Crystal; Symmetry; System; Theory; Remark; Result; lab value
Zr4Ta4TeSe3; I4mm; -; rVV10; -; energy of formation -0.67 eV/atom; -
ErNiGa5; P4/mmm; on the lattice of ScNiGa5; DFT (PBEsol); -; "density of states within about 0.2 eV of the Fermi level 1.292 states/eV per atom; spin polarisation near the Fermi level -78.43 %; largest spin moment on one atom 2.460 μB"; -
FeAl; Pnma; -; r2SCAN meta-GGA; -; "density of states within about 0.4 eV of the Fermi level 0.520 states/eV per atom; spin polarisation near the Fermi level -45.23 %; largest spin moment on one atom 2.460 μB"; FeAl (Pm-3m): ordered moment 0 μB (for Fe)
Sr2AuP; R3m; on the lattice of Ba2AuP; r2SCAN meta-GGA; doubtful; hole mass (harmonic mean over directions) 1.667 m_e; -
Ga2Al4N3As3; P3m1; -0.8% uniaxial strain along [1-100]; PET-OMAD-S (machine-learned potential); -; volume 16.1 Å³/atom; -
FeCo4Pt6Zn; Pmm2; -; PBEsol+DMFT; -; calculated band gap 0.00 eV; -
NaLuRhSb; P-43m; -; HSE06 hybrid DFT; doubtful: it includes the strain energy of another functional's geometry; energy relative to the F-43m order 130.1 meV/atom; -
SiSe2; P6322; -; r2SCAN meta-GGA; -; calculated band gap 0.55 eV; SiSe2 (phase not stated): band gap 2.4 eV
WRu2Zn; P4/mmm; on the lattice of WCo2Zn; DFT (PBEsol); -; calculated band gap 0.00 eV; -
Y5Ge2O12; C2/m; -; DFT (PBEsol); -; energy of formation -3.01 eV/atom; -
CuSiO3; Pmma; -0.8% biaxial strain in the (001) plane; PBE0; not the ground state; net moment 0.20 μB/atom; -
Ag6Ge2O7; P21; -; DFT (PBEsol); -; volume 14.3 Å³/atom; volume 14.50 Å³/atom (diffraction)
eta-AuSn4; Ccce; +1% biaxial strain in the (001) plane; r2SCAN meta-GGA; -; "lattice constant a 6.558 Å; lattice constant b 12.16 Å; lattice constant c 6.475 Å; density 8.644 g/cm³; mean distance to the nearest neighbour 2.901 Å; shortest distance from Sn to its first shell of neighbours 2.901 Å"; "AuSn4 (Ccce): a = 6.547, b = 11.757, c = 6.496 Å (X-ray diffraction, on the paper's own axes); unstrained AuSn4 (Aea2): density 8.931 g/cm³ (297.8 K, specific gravity of alloy at this composition)"
GeSnC; P-3m1; -; SevenNet-l3i5 (machine-learned potential); doubtful: it includes the strain energy of another functional's geometry; energy of formation 0.61 eV/atom; -
CdAt2; I-42d; -; HSE06 hybrid DFT; -; "calculated smallest direct gap 2.539 eV; hole mass (harmonic mean over directions) 0.627 m_e; shear modulus (Hill average) 3.15 GPa; Young's modulus (Hill average) 7.75 GPa; elastic constant C11 7.50 GPa; elastic constant C12 1.21 GPa"; -
AgPd2Zn; Fm-3m; -; DFT-LDA; doubtful; mean Fermi velocity 9.307 10⁵ m/s; -
Pd2Ge; P4/nmm; +2.4% biaxial strain in the (001) plane, other dimensions held; r2SCAN meta-GGA; -; "density of states within about 0.2 eV of the Fermi level 0.192 states/eV per atom; energy relative to the unstrained cell 16.93 meV/atom; mean in-plane stress, positive in tension 6.931 GPa"; -
C21H12OTe2; P2/c; -; r2SCAN+D3(BJ); -; "mean distance to the nearest neighbour 1.213 Å; mean distance from the Te site to its 2 nearest neighbours 2.061 Å"; -
GeF4; I-43m; -; r2SCAN+D3(BJ); doubtful: two programs disagree under rev-vdW-DF2; volume 14.5 Å³/atom; volume 16.50 Å³/atom (diffraction)
Au2HfSSe2; C2/m; -; r2SCAN meta-GGA; -; energy of formation -0.70 eV/atom; -
C5H8F4N2O; C2/c; at 2 GPa; r2SCAN+D3(BJ); without LO-TO splitting; top optical phonon 3145 cm-1; -
WVSSe2Te; P3m1; on the lattice of WMoSSe2Te; PBEsol+DMFT; -; "largest lasting moment of a d shell in the paramagnet 0.612 μB; largest instantaneous moment of a d shell 1.880 μB; mass enhancement of the quasiparticles 1.547"; -
Y3PdAg2; P4/mmm; -; DFT (PBEsol); -; volume 22.2 Å³/atom; -
Sb2Se2Te; R3m; +0.75% shear strain between [11-20] and [1-100]; TASK; -; calculated band gap 0.75 eV; -
WRuCu; I4mm; -; OFR2; -; "reflectance at 589 nm 54.63 %; refractive index at 589 nm 4.285; extinction coefficient at 589 nm 3.138; refractive index at 193 nm 1.284; extinction coefficient at 193 nm 2.861"; -
CrAs2; Pnn2; at 5 GPa; r2SCAN meta-GGA; -; "lattice constant a 5.357 Å; lattice constant b 6.265 Å; lattice constant c 3.023 Å; density 6.606 g/cm³; mean distance to the nearest neighbour 2.433 Å; shortest distance from As to its first shell of neighbours 2.421 Å"; -
Sc6MoO12; R-3; -; r2SCAN meta-GGA; -; "elastic constant C33 323.1 GPa; elastic constant C44 97.78 GPa; Poisson's ratio (Hill average) 0.306; longitudinal speed of sound in a polycrystal 8.137 km/s; transverse speed of sound in a polycrystal 4.304 km/s; elastic Debye temperature 638.3 K"; -
WRhCoCu; F-43m; on the lattice of NbRhCoCu; DFT (PBEsol); -; largest spin moment on one atom 0.666 μB; -
Pt3Ni3Ge4; Cm; at 10 GPa; AM05; -; density of states within about 0.2 eV of the Fermi level 0.402 states/eV per atom; -
ordered Sr0.8Ba0.2O; I4/m; -; DFT (PBEsol); -; "elastic constant C33 170.1 GPa; elastic constant C44 48.88 GPa; Poisson's ratio (Hill average) 0.251; longitudinal speed of sound in a polycrystal 5.487 km/s; transverse speed of sound in a polycrystal 3.165 km/s; elastic Debye temperature 401.6 K"; -
Zr3PO; R-3; -; SevenNet-0 (machine-learned potential); -; "shear modulus (Hill average) 46.05 GPa; Young's modulus (Hill average) 127.8 GPa; elastic constant C11 249.9 GPa; elastic constant C12 134.9 GPa; elastic constant C13 168.0 GPa; elastic constant C33 282.0 GPa"; -
ZnMn4Se2Te3; I-4m2; -; DFT (PBEsol); -; energy of formation -0.09 eV/atom; -